Calculations on YV2Ir2 (I4/mmm) with DFT-r2SCAN yield an average interband dielectric loss factor ε″ over the 800–2500 nm band of 33.
With DFT-r2SCAN, we obtain for FrSeO2F (P2_1/m) a number of 4p electrons per selenium atom in filled states of 2.1, an occupied Se 4p band centre relative to the VBM of -4.30 eV, a number of 2p electrons per oxygen atom in filled states of 4.9, an occupied O 2p band centre relative to the VBM of -1.84 eV, a number of 2p electrons per fluorine atom in filled states of 5.6 and an occupied F 2p band centre relative to the VBM of -3.52 eV.
Calculations on Nd3InC (Pm-3m) with DFT-r2SCAN yield a modulus of rigidity (G) of 49.7 GPa, a Young's modulus (Y) of 120 GPa, a ν of 0.21, a crystal density of 6.87 g/cc, an incompressibility K of 67.8 GPa and an elastic anisotropy (universal index) of 0.00.
Calculations on CuTa2Se6 (C2/m) with r²SCAN+rVV10 yield a magnitude of e²qQ/h at the Ta site of 813 MHz and a maximum tantalum nuclear quadrupole resonance (NQR) frequency of 158 MHz.
With r²SCAN+U shifted to the HSE06 gap, we obtain for α-Fe2O3 a long-wavelength refractive index of 2.36, a high-frequency relative permittivity of 5.58, a real part of the complex refractive index at 589 nm of 2.51, a long-wavelength Δn of 0.126, a Δn(589 nm) of 0.159 and an Abbe value of 12. Experiment gives Fe2O3 (R-3c) a refractive index of 3.042 (trigonal, 293 K), an electronic permittivity of 7 (single crystal, in the basal plane, infrared reflectivity) and a size of the birefringence of 0.28 (hematite, at 589 nm, approximate).
Calculations on CaCo2GeC (Cmcm) with DFT-r2SCAN yield a ρ × λ (worst axis) of 18.1 ×10⁻¹⁶ Ω m².
With DFT-r2SCAN, we obtain for Cu2CdGeSe2S2 (Fmm2) a sulfur electric field gradient (Vzz) of 11.8 ×10²¹ V/m², a sulfur electric field gradient (EFG) asymmetry parameter of 0.01, a magnitude of e²qQ/h at the S site of 19.8 MHz and a maximum sulfur nuclear quadrupole resonance (NQR) frequency of 9.88 MHz.
With DFT-r2SCAN, we obtain for ScTaRuIr (F-43m) a real permittivity ε′ at 633 nm of 7.5 and an Im(ε) at 633 nm of 18.
With DFT-r2SCAN, we obtain for MgScAlS4 (Imma) an average Bader volume per Mg atom of 5.5 Å3, an average Bader volume per Sc atom of 9.9 Å3, an average Bader volume per Al atom of 5.5 Å3 and an average Bader volume per S atom of 29.7 Å3.
With DFT-r2SCAN, we obtain for Ba2LuAuO6 (Fm-3m) an electron effective mass of 0.53 m₀.
With DFT-r2SCAN, we obtain for Sc2Co5SnB2 (P4/mbm) an elastic modulus c11 of 301 GPa, an elastic modulus c12 of 95.5 GPa, an elastic modulus c13 of 121 GPa, an elastic modulus c33 of 327 GPa, an elastic modulus c44 of 121 GPa and an elastic modulus c66 of 101 GPa.
With DFT-r2SCAN, we obtain for Ta2NbRu (Fm-3m) an ε2 at 0.5 eV excluding the intraband (Drude) term of 62, an ε2 at 0.75 eV excluding the intraband (Drude) term of 66, an ε2 at 1 eV excluding the intraband (Drude) term of 61, an ε2 at 1.25 eV excluding the intraband (Drude) term of 54, an ε2 at 1.5 eV excluding the intraband (Drude) term of 41 and an ε2 at 2 eV excluding the intraband (Drude) term of 27.
With DFT-r2SCAN, we obtain for NaZn(BH4)3 (P2_1/c) a hydrostatic pressure coefficient of the energy gap of -76.0 meV/GPa, a theoretical ∂Eg/∂(ln V) of 0.78 eV, a theoretical volume deformation potential of the minimum direct band gap of 0.52 eV and an incompressibility K of 10.3 GPa.
Calculations on La4MgCo (C2/c) with DFT-r2SCAN yield a La–Co nearest-neighbor distance of 2.71 angstrom and a La–Mg nearest-neighbor distance of 3.42 angstrom.
Calculations on BaGd2Te4 (Pnma) with r²SCAN+rVV10 yield a heat of formation of -1.8 eV per atom.
With r²SCAN+rVV10, we obtain for NaNpPo2 (R-3m) a hole effective mass in the ab plane of 0.26 m₀ and a hole effective mass along the c axis of 2.7 m₀.
With DFT-r2SCAN, we obtain for Re2P5 (P-1) an elastic modulus c45 of 2.9 GPa, an elastic modulus c46 of 19.4 GPa and an elastic modulus c56 of -3.5 GPa.
With r²SCAN+rVV10, we obtain for LiH2At (Cmcm) an in-plane electron effective mass of 0.40 m₀, an electron density-of-states effective mass of 0.90 m₀, an electron effective density of states (Nc) at room temperature of 2.1e+19 cm^-3, an energy of the next conduction band above the lowest one of 0.41 eV, a hole mass of 1.5 m₀ and an effective hole mass in the layer plane of 2.2 m₀.
Calculations on recoil-free γ-ray resonance absorption by iridium-193 in Y2IrCu (Fm-3m) with DFT-r2SCAN yield an Ir IS vs. Ir metal of 2.05 mm/s and an Ir Mössbauer ΔEQ of 0.00 mm/s.
Calculations on Cs2Se3 (Cmc2_1) with r²SCAN+rVV10 yield an average Bader volume per Cs atom of 38.8 Å3 and an average Bader volume per Se atom of 35.8 Å3.
With DFT-r2SCAN, we obtain for La2Ni3AuSb4 (P-4m2) a R(450 nm) of 45 %, a R(550 nm) of 50 %, a R(633 nm) of 52 % and a R(650 nm) of 52 %.
With DFT-r2SCAN, we obtain for Sr2Pt3AgIn4 (P-4m2) a number of 5d electrons per platinum atom in filled states of 9.2, a band center ε_5d − EF of occupied Pt states of -3.04 eV, a number of 4d electrons per silver atom in filled states of 9.8, a band center ε_4d − EF of occupied Ag states of -5.32 eV, a number of 5s electrons per indium atom in filled states of 1.3 and a band center ε_5s − EF of occupied In states of -5.76 eV.
Calculations on V2Ru2SbAs (Pm) with DFT-r2SCAN yield a heat of formation of -0.4 eV per atom.
With DFT-r2SCAN, we obtain for SrMg9Zn3 (C2/m) an average partial charge on strontium by Bader partitioning of 1.22 e, an average partial charge on magnesium by Bader partitioning of 0.94 e and an average partial charge on zinc by Bader partitioning of -3.04 e.